{"compound": "rhombohedral bismuth triselenide", "system": "-4.5% [0001] uniaxial strain, lateral dimensions fixed", "method": "GFN1-xTB (tight binding)", "remark": "without LO-TO splitting", "highest Γ-point phonon frequency [cm⁻¹]": 211, "experiment": "unstrained Bi2Se3 (R-3m): highest zone-centre phonon 173 cm⁻¹ (Raman)"}
{"compound": "Rb2CdCl2Br2", "space_group": "No. 139", "method": "PBEsol", "remark": "without LO-TO splitting", "highest Γ-point phonon frequency [cm⁻¹]": 239}
{"compound": "CsRbSrSe2O8", "space_group": "R3m", "method": "r2SCAN+D3(BJ)", "remark": "without LO-TO splitting", "highest Γ-point phonon frequency [cm⁻¹]": 912}
{"compound": "SrLi2SiTe4", "space_group": "I-42m", "system": "+1.6% biaxial strain in the (001) plane", "method": "HSE06", "remark": "without LO-TO splitting", "highest Γ-point phonon frequency [cm⁻¹]": 361}
{"compound": "ordered In0.5Ga0.5P0.5Sb0.5", "space_group": "No. 17", "method": "PBEsol", "remark": "without LO-TO splitting", "highest Γ-point phonon frequency [cm⁻¹]": 296}
{"compound": "CdP2", "space_group": "Pna21", "system": "+1.2% biaxial strain in the (001) plane", "method": "r2SCAN", "remark": "without LO-TO splitting", "highest Γ-point phonon frequency [cm⁻¹]": 459, "experiment": "unstrained CdP2 (P43212): highest zone-centre phonon 465.7 cm⁻¹ (single crystal, infrared reflectance)"}
{"compound": "Li2LaAlO4", "space_group": "I-42m", "method": "HSEsol", "remark": "without LO-TO splitting", "highest Γ-point phonon frequency [cm⁻¹]": 709}
{"compound": "ordered Ta0.5Nb0.5", "space_group": "No. 11", "method": "HSE06", "remark": "without LO-TO splitting", "highest Γ-point phonon frequency [cm⁻¹]": 192}
{"compound": "Ta3Pd2Zn", "space_group": "P4mm", "method": "PBEsol", "remark": "without LO-TO splitting", "highest Γ-point phonon frequency [cm⁻¹]": 215}
{"compound": "LiTaRuPb", "space_group": "No. 216", "method": "PET-MAD-S 1.6+D3(BJ) (machine-learned potential)", "remark": "without LO-TO splitting", "highest Γ-point phonon frequency [cm⁻¹]": 398}
{"compound": "Rb2KTlCl4", "space_group": "No. 10", "method": "MACE-MPA-0 (machine-learned potential)", "remark": "without LO-TO splitting", "highest Γ-point phonon frequency [cm⁻¹]": 145}
{"compound": "ordered Zn0.5Hg0.5Se0.25S0.75", "space_group": "No. 1", "system": "lattice fixed to that of Zn2Cd2SeS3", "method": "SevenNet-0 (machine-learned potential)", "remark": "without LO-TO splitting", "highest Γ-point phonon frequency [cm⁻¹]": 302}